{"formula": "hexagonal ScB3C3", "sg": "P63/mcm, hexagonal", "xc": "r2SCAN+rVV10", "net spin moment [Bohr magnetons per atom]": 0.00}
{"formula": "tetragonal Na2BaSnS4", "sg": "I-42d, tetragonal", "xc": "HSE06", "calculated minimum direct band gap [eV]": 2.88, "experiment": "band gap = 3.27 eV (tetragonal, single crystal)"}
{"formula": "tetragonal RbIn3", "sg": "P4/nmm, tetragonal", "xc": "r2SCAN+rVV10", "V/N [A^3/atom]": 32.3}
{"formula": "tetragonal InPS4", "sg": "I-4, tetragonal", "xc": "HSE06+D3", "calculated minimum direct band gap [eV]": 3.69, "ρ_calc [g/cc]": 3.28, "experiment": "band gap = 3.44 eV, density = 3.16 g/cm³ (tetragonal)"}